Task: estimate the Stillinger-Weber (force field) result for ZnCd2S3 in P3m1, no. 156.
Answer: volume 23 Å3/atom

When unstrained TeO2 (P41212) is measured, the volume is 14.66 Å³/atom (diffraction).
Q: What does hybrid DFT (HSE06) give for alpha-TeO2 in P41212 (+2% uniaxial strain along [001])?
A: The volume is 15 Å3/atom.

Task: estimate the DFT (r2SCAN) result for In3Pb7O2 in Cmmm, no. 65.
Answer: volume 26 Å3/atom

Task: estimate the DFT (r2SCAN) result for In6CuSb2 in P-62m, no. 189.
Answer: volume 26 Å3/atom

Task: estimate the DFT-PBEsol result for Cs2NaYbI6 in Fm-3m.
Answer: volume 43 Å3/atom

In experiments on Ti5Te4 (I4/m), the volume is 21.65 Å³/atom (diffraction).
Task: estimate the DFT-PBEsol result for Ti5Te4 in I4/m, no. 87.
Answer: volume 21 Å3/atom

Q: What does DFT (LDA) give for ordered MgS0.5Te0.5 in I-42d, no. 122?
A: The volume is 27 Å3/atom.

As measured, C13H6S12 (P-1) has a volume of 15.35 Å³/atom (150 K, diffraction).
Q: What does PET-MAD-S 1.6+D3(BJ) (machine-learned potential) give for C13H6S12 in P-1 (remark: doubtful: it relaxed to a cell whose proportions differ from the given one's by over 8%)?
A: The volume is 15 Å3/atom.

Q: What does AM05 give for FeSc2Mg in P4/mmm, no. 123 (-1% biaxial strain in the (001) plane)?
A: The volume is 19 Å3/atom.

Q: What does PET-OMAD-S (machine-learned potential) give for Al3GeN in Pm-3m, no. 221 (at 12 GPa)?
A: The volume is 12 Å3/atom.

Experimentally, unstrained C22H14N2O2S (C2/c) has a volume of 10.67 Å³/atom (293 K, diffraction).
Q: What does rVV10 give for C22H14N2O2S in C2/c, no. 15 (+0.8% biaxial strain in the (100) plane)?
A: The volume is 10 Å3/atom.

When unstrained SiO2 (P3121) is measured, the volume is 12.58 Å³/atom (diffraction).
Q: What does non-SCC DFTB (tight binding) give for silica in P21/c, no. 14 (-1% biaxial strain in the (001) plane)?
A: The volume is 15 Å3/atom.